Simulation summary

Formula & Symmetry & Case & lab value & Method & Remark & Result \\
\hline
Ba31O30(OH)Br & P1 & - & - & DFT-r2SCAN & - & net moment 0.00 μB/atom \\
Zr$_2$GeSiSe$_2$ & Immm & - & - & DFT-r2SCAN & - & energy of formation -1.09 eV/atom \\
Ag2BeSnSe4 & I-4 & (110) surface & - & r2SCAN+rVV10 & - & surface energy 0.78 J/m2 \\
Re$_5$WSc$_3$ & P6$_3$/mcm & - & - & DFT-r2SCAN & - & energy of formation -0.33 eV/atom \\
tetragonal scheelite bismuth orthovanadate(101) & I4$_1$/a & - & - & r2SCAN+U & - & surface energy 0.43 J/m2 \\
BeZnAsN$_3$ & Cc & - & - & DFT-HSE06 & - & net moment 0.00 μB/atom \\
ZnCaGeO$_4$(110) & Pnma & - & - & DFT-r2SCAN & - & surface energy 1.13 J/m2 \\
VTi$_{15}$Si$_8$ & P-3m1 & - & - & DFT-r2SCAN & - & energy of formation -0.64 eV/atom \\
TiCu$_3$O$_4$ & P2/m & - & - & r2SCAN+U & - & volume 11.5 Å³/atom \\
Cs3Ni2Se4 & P21/m & (001) surface, slab: large & - & RPBE & relaxed again into space group Cmcm, with a volume 12% larger than its try's & adsorption energy of OH by RPBE 0.42 eV; adsorption energy of OOH by RPBE 3.60 eV; adsorption energy of OH less that of OOH by RPBE -3.19 eV \\
SrHPO$_4$ (dibasic strontium phosphate) & P1 & - & SrHPO4 (phase not stated): density = 3.544 g/cm³ (288 K) & DFT-HSE06 & - & calculated least direct gap 7.06 eV; density 3.50 g/cm³; energy above competing phases 2 meV/atom \\
WZnN$_2$(10-12) & P6$_3$mc & - & - & DFT-r2SCAN & - & surface energy 2.32 J/m2 \\
Ga$_2$Sc$_4$YSrSi$_2$S$_2$ & Pmmn & - & - & DFT-r2SCAN & - & volume 20.7 Å³/atom \\
Co$_8$CuCa$_{11}$Ge$_{12}$O$_{48}$ & C2 & - & - & r2SCAN+U & - & volume 11.2 Å³/atom \\
LaSc7In8F48 & R-3 & - & - & DFT-PBEsol & - & density 3.57 g/cm³; energy above competing phases 14 meV/atom \\
InN (indium(III) nitride) & P4$_2$/mnm & - & InN (P63mc): band gap = 0.7 eV (photoluminescence) & DFT-HSE06 & - & calculated least direct gap 0.78 eV \\